tetragonal Na2PdH4 (100) surface [I4/mmm], 13.1 Å thin film
functional: HSE06 hybrid DFT
theoretical electronic band gap: 3.44 eV

Ca2ScSbO6 [Fm-3m]
functional: DFT (PBEsol)
highest phonon frequency at q = 0 for the cell used in the calculation: 862.5 1/cm

CrZrTaC3 [Imm2], (010) surface, 6.7 Å film
functional: HSE06 hybrid DFT
theoretical electronic band gap: 0.00 eV

orthorhombic CuInGaTe4 [P222]
functional: PBEsol+D3(BJ)
density of states N(E) averaged over approximately EF ± 0.4 eV: 0.537 states/eV per atom

monoclinic La2Ru2CGe2 [C2/m], P atom occupying a C lattice site (PC), site fraction 1/4
functional: vdW-DF3-opt1
remark: doubtful: it includes the strain energy of another functional's geometry
substitution energy: -1.13 eV

monoclinic SnGe5Si2 [Pm], neutral Ge on the Sn site (GeSn), supercell size: 32 atoms
functional: HSE06 hybrid DFT
theoretical max. energy gap near EF: 0.363 eV
theoretical E_gap (HOMO-LUMO): 0.363 eV

MgZn6Se5Te2 [R3m], neutral Se vacancy (site 5 of 5), 42-atom cell, from the pure elements
functional: HSE06 hybrid DFT
E_f: 4.02 eV

tetragonal Li2EuGeS4 (100) surface [I-42m], 9.7 Å thin film
functional: HSE06 hybrid DFT
theoretical electronic band gap: 1.95 eV
measured: bulk Li2EuGeS4 (tetragonal, I-42m): band gap 2.54 eV

NaRhS2 [P-3m1]
functional: DFT (PBEsol)
Debye temperature from elastic constants: 367.4 K

Ti5Ge2Si [Fmmm], neutral Ge vacancy, 32-atom cell
functional: HSE06 hybrid DFT
density of states N(E) averaged over approximately EF ± 0.4 eV: 0.788 states/eV per atom

tetragonal YCuC [P4_2/mmc]
functional: DFT (PBEsol)
density of states N(E) averaged over approximately EF ± 0.4 eV: 0.381 states/eV per atom

HfZr2Fe9 [R-3m]
functional: DFT (PBEsol)
formation energy per atom: -0.24 eV per atom

V3C [Pnma], (010) surface, 13.1 Å film
functional: HSE06 hybrid DFT
remark: doubtful: it includes the strain energy of another functional's geometry
surface energy γ: 3.13 J/m²

cubic ZrPtCuAl (110) surface [F-43m], 8.9 Å thin film
functional: DFT (PBEsol)
electron work function: 4.04 eV

cubic perovskite BaMoO3, Na atom occupying a Ba lattice site (NaBa), with 25% sodium
functional: OFR2
density of states N(E) averaged over approximately EF ± 0.4 eV: 0.351 states/eV per atom

monoclinic Sc2Al3SiGe [Cm]
functional: WC+SOC
theoretical electronic band gap: 0.00 eV

K2NaAu3C6 [C2/m]
functional: DFT (PBEsol)
formation energy per atom: 0.28 eV per atom

triclinic CaSbO4 (110) surface [P-1], 11.4 Å thin film
functional: vdW-DF-cx
remark: doubtful: it includes the strain energy of another functional's geometry
surface energy γ: 0.87 J/m²

MgHgZnSe3 [P3m1], neutral Hg-on-Se antisite (next to 1 Mg and 3 Zn), 24-atom cell, from the pure elements
functional: HSE06 hybrid DFT
remark: doubtful: it includes the strain energy of another functional's geometry
E_f: 3.85 eV

ReOF2, Bi atom occupying a Re lattice site (BiRe) in a sheet, site fraction 1/8
functional: r2SCAN meta-GGA
remark: doubtful
IP: 7.01 eV

CsVSSe2 [P-1], (010) surface, 13.1 Å film
functional: HSE12
remark: doubtful: this k-mesh is coarse for a metal
IP: 4.51 eV

Ta [P63/mmc], Ti substituting for Ta (16-fold site), 1 in 36
functional: r2SCAN meta-GGA
unit-cell edge length a: 5.445 Å
cell parameter along the c axis: 8.670 Å
mean dopant-site bond length (CN = 16): 3.200 Å
volume change per atom: -0.013 %

triclinic Hf2Zr5TaN8 [P1], O atom occupying a N lattice site (ON) (site 8 of 8), site fraction 1/16
functional: r2SCAN+D3(BJ)-ATM
density of states N(E) averaged over approximately EF ± 0.4 eV: 0.273 states/eV per atom

hexagonal MnCoGe [P6_3/mmc]
functional: DFT (PBEsol)
density of states N(E) averaged over approximately EF ± 0.4 eV: 0.785 states/eV per atom
spin polarisation in the vicinity of the Fermi level: -11.89 %
largest local magnetic moment (spin contribution): 2.497 Bohr magnetons
measured: ordered moment 2.4 μB (hexagonal Ni2In-type, for Mn, NMR)